DFT results

When Cu2Te in P43212 is calculated with DFT-LDA, the computed band gap is 0.00 eV. In experiments on Cu2Te (phase not stated), the optical gap is 1.08 eV.
When ordered Sr₀.₇₅Ca₀.₂₅O in No. 65 is calculated with DFT (PBEsol) (remark: doubtful), the hole mass (harmonic mean over directions) is 0.831 m_e.
We ran hybrid DFT (HSE06) on ordered CaGaAlSe₃.₅S₀.₅ in No. 6 and found that its volume is 26.0 Å³/atom.
When Pt4Pd3Au5 in Cm is calculated with DFT-LDA (remark: doubtful: it includes the strain energy of another functional's geometry), the energy of formation is 0.01 eV/atom.
We ran r2SCAN+rVV10 on Ag₂ZrCl₆ in No. 148 (under biaxial strain of +2% in the (0001) plane, other dimensions fixed) and found that its energy relative to the unstrained cell is 2.937 meV/atom and its mean in-plane stress, positive in tension is 0.898 GPa.
When TiNiSi in No. 186 is calculated with DFT-LDA, the energy of formation is -0.87 eV/atom.
We ran DFT (PBEsol) on NbNi₆Si in No. 187 and found that its bulk modulus is 234 GPa.
We ran DFT (r2SCAN) on chalcopyrite MgSiAs₂ (under biaxial strain of +1.6% in the (100) plane, other dimensions fixed) and found that its computed smallest direct gap is 1.608 eV. Experiment gives unstrained MgSiAs2 (I-42d) an optical gap of 1.83 eV (at an unstated temperature).
We ran DFT-LDA on Ag3CuAu2Sn2 in Amm2 and found that its density of states within about 0.2 eV of the Fermi level is 0.270 states/eV per atom.
We ran hybrid DFT (HSE06) on Y₂SSe₂ in No. 71 (cell parameters taken from Sc₂SSe₂) and found that its computed band gap is 1.11 eV.
When Sn₄Ge₇Si in No. 156 is calculated with SOGGA, the volume is 25.9 Å³/atom.
We ran rVV10 on CsTaOBrF₃ in No. 1 (remark: without LO-TO splitting) and found that its top optical phonon is 585 cm-1.
We ran DFT (PBEsol) on Ba₆Se₃Te₂S in No. 12 (remark: doubtful) and found that its mean electron mass is 0.40 m_e.
We ran DFT (PBEsol) on TiTaIn2 in P4/mmm and found that its volume is 18.7 Å³/atom.
We ran PET-OMAD-S (machine-learned potential) on VRhZn in No. 129 (under biaxial strain of -3% in the (001) plane, other dimensions fixed) (remark: without LO-TO splitting) and found that its top optical phonon is 343 cm-1.
When Mg₃CdZn₂O₆ in No. 156 is calculated with PET-MAD-S 1.6+D3(BJ) (machine-learned potential) (remark: without LO-TO splitting), the top optical phonon is 652 cm-1.
We ran optB88-vdW on Hf₃ScTa₄Ga₄ in No. 107 (remark: doubtful: it includes the strain energy of another functional's geometry) and found that its energy of mixing from ScTaGa and HfTaGa in the P4/nmm structure is 10.61 meV/atom.
We ran HISS+SOC on ordered Mg₀.₂₅Hg₀.₅Zn₀.₂₅Se in No. 160 (ε_[0001] = +1.6%, uniaxial) and found that its computed band gap is 1.14 eV.
We ran TPSSh on BaMg2Sb2 in C2/c and found that its computed band gap is 1.64 eV.
We ran PET-OMAD-S (machine-learned potential) on Au₂PdSn in No. 160 (remark: without LO-TO splitting) and found that its top optical phonon is 181 cm-1.
We ran MACE-MPA-0 (machine-learned potential) on InSbTe2 in P4/mmm and found that its volume is 32.0 Å³/atom.
We ran HSE12s on Li₂O in No. 136 (ε_[100] = -1.5%, uniaxial) and found that its computed smallest direct gap is 5.508 eV.
We ran DFT (PBEsol) on CuGaC₄N₄ in No. 215 (ε_[111] = +0.75%, uniaxial) and found that its lowest optical phonon at the zone centre (negative if imaginary) is 71.00 cm⁻¹, its mean electronic relative permittivity is 2.902, its long-wavelength refractive index (mean over directions) is 1.704 and its birefringence (extraordinary less ordinary index) is 0.008.
We ran PET-OMat-S (machine-learned potential) on Pd5Ge in R32 (remark: without LO-TO splitting) and found that its top optical phonon is 206 cm-1.